DFT results

In3N2Sc9(10-11) surface [No. 164] / r2SCAN+rVV10 / surface energy per unit area 1.52 J/m²
AlBr4Sb2Se2 [No. 2] / r2SCAN+rVV10 / bulk modulus 14 GPa
C8MoN32Si15 [No. 1] / r2SCAN / bulk modulus 88 GPa
LaLi4P2 [No. 166] / r2SCAN / net magnetization 0.00 μB/atom
Au3Rb2 [No. 71] / r2SCAN / volume 29.2 Å³/atom; vs measured: volume = 28.51 Å³/atom (diffraction)
Ga2LaPt3 [No. 191] / r2SCAN / enthalpy of formation -1.01 eV per atom
CoGa2Zr6 [No. 189], compare: mixture / LDA against the same mixture relaxed again / formation energy with respect to competing phases (LDA) -38 meV atom⁻¹
Cd2O4Si [No. 62] / HSE06 / calculated direct band gap 3.42 eV
Ag3CuS2 [No. 88] / r2SCAN / calculated direct band gap 1.35 eV; vs measured: Ag3CuS2 (room-temperature tetragonal, I41/amd): band gap = 1.05 eV (powder, 300 K, diffuse reflectance)
Ca3O4Sr [No. 139] / HSE06 / enthalpy of formation -2.91 eV per atom
Ag16CrS24Sn7Te8Zn8 [No. 8] / r2SCAN+rVV10 / largest site-resolved magnetic moment 2.30 Bohr magnetons / saturation magnetization 0.00 T / energy change from FM to the most stable non-FM ordering -5 meV per magnetic atom
AgAl2Ga(10-11) surface [No. 166] / r2SCAN / vacuum work function 4.27 eV
Mo3O10Rb2 [No. 15] / DD-r2SCANH with spin-orbit coupling / DD-r2SCANH minimum direct gap minus fundamental gap 0.05 eV
Na6BeO4 [P63mc], (21-30) surface / r2SCAN+rVV10 / surface energy per unit area 0.80 J/m²
BiSc4Te3 [No. 139] / r2SCAN / particle elongation (Gibbs–Wulff construction) 1 / Wulff shape flatness 1.168 / relative area of the most exposed facet family in the Wulff construction 63 % / weighted surface energy of the Wulff shape 0.40 J/m² / 5 nm particle formation energy -1.071 eV per atom / particle sphericity from the Wulff construction 0.80
perovskite CaS3Zr [No. 62] / r2SCAN+rVV10 / volumetric mass density 3.43 g/cm3 / energy relative to competing phases 19 meV atom⁻¹ / atomization energy per atom 5.54 eV per atom
I6Li2Tc(0001) surface [No. 148] / r2SCAN+rVV10 / electron affinity (semilocal DFT) 5.17 eV / ionization potential (semilocal DFT) 6.36 eV
Ca2NiGe2 [C2/m], (20-1) surface / the study of adsorption in HSE06+D4 (starting from r2SCAN's structures) / H adsorption energy (HSE06+D4) -0.32 eV / ΔE_ads(CO) at the HSE06-D4 level -1.27 eV / hydrogen adsorption energy minus CO adsorption energy from HSE06 with the D4 dispersion correction 0.95 eV
Zr6AlN [R-3], (0001) surface / r2SCAN / surface energy per unit area 1.71 J/m²
Cd2Hg2MgSe5 [No. 119], Cu_{i} defect / a hydrogen-like model (on r2SCAN+rVV10's band mass) (remark: a hydrogen-like estimate) / position of the defect's donor level below E_CBM 0.01 eV / depth of the defect's deepest level from the nearer band edge 0.01 eV
m = 4 monophosphate tungsten bronze O8PW2 / r2SCAN / bulk modulus 108 GPa
Al7Cu4LuO16 [No. 10] / r2SCAN+U / volumetric mass density 5.27 g/cm3 / energy relative to competing phases 108 meV atom⁻¹
pyrite FeS2 [Pa-3], (100) surface, no spin / r2SCAN / surface energy per unit area 1.19 J/m²
AlIn3P4 [No. 215], Cd_{In} defect / the study of a defect (r2SCAN, against HSE06's band edges) / E_form (mid-gap Fermi level, growth conditions favoring the defect) 0.32 eV